DFT results

Within HSE, Sc6AsP2Sb3 [C2/m] (-1% biaxial strain in the (010) plane) is found to have an average volume per atom of 21.8 Å3/atom.

HfSnO4 [Pmn2_1] (+3% uniaxial strain along [001]) was studied in r2SCAN+rVV10, where its average volume per atom equals 12.3 Å3/atom.

Within GGA-PBEsol, AlSiO3 [P-31m] is found to have an average volume per atom of 10.8 Å3/atom.

Within r²SCAN, Mo5Sb4 [I4/m] is found to have an average volume per atom of 19.8 Å3/atom.

Within GGA-PBEsol, rhombohedral Lu6MoO12 (-3% uniaxial strain along [0001]) is found to have an average volume per atom of 12.5 Å3/atom.

montroydite (mercury oxide) (-0.8% biaxial strain in the (010) plane) was studied in r2SCAN+D3(BJ), where its average volume per atom equals 16.1 Å3/atom. When unstrained HgO (Pnma) is measured, the volume is 16.07 Å³/atom (diffraction).

Within HSE, Mg3La3NiPd2 [P-62m] (+1% biaxial strain in the (10-10) plane) is found to have an average volume per atom of 23.8 Å3/atom.

Within mBEEF, ScIr2Cd [Fm-3m] is found to have an average volume per atom of 16.3 Å3/atom.